Computed values

Formula	Space group	Method	Remark	Result	experiment
Ce5Gd2O13	#160	r2SCAN	-	net magnetic moment μ 0.00 μB per atom	-
Sc4SnTe3	#139	r2SCAN+rVV10	-	Fermi-level density of states g(EF) in the presence of SOC 0.50 per eV per atom	-
Ca3(PO4)2	#166	r2SCAN	-	dE_g/dP 32.0 meV/GPa; theoretical band gap volume deformation potential -3.59 eV; theoretical dE_g^dir/d ln V -3.59 eV; bulk modulus B 112 GPa	bulk modulus 100.2 GPa (powder, 300 K, synchrotron XRD in diamond-anvil cell to 40 GPa)
CaY2Ni4In2	#12	r2SCAN	-	formation energy -0.38 eV atom⁻¹	-
MgCoMnO4	#10	r2SCAN+U	-	max. atomic-sphere spin moment ms 2.68 μB	-
TaNiSe5	#63	r2SCAN+rVV10	-	interband contribution to ε2 at 0.5 eV 26; interband contribution to ε2 at 0.75 eV 25; interband contribution to ε2 at 1 eV 23; interband contribution to ε2 at 1.25 eV 16; interband contribution to ε2 at 1.5 eV 15; interband contribution to ε2 at 2 eV 15	-
BaTm2CuO5	Pnma	r2SCAN+U	4f levels left out	theoretical minimum direct energy gap 2.15 eV	-
Rb3CeSb2Te6	#12	r2SCAN+rVV10	-	volume 37.9 Å3/atom	-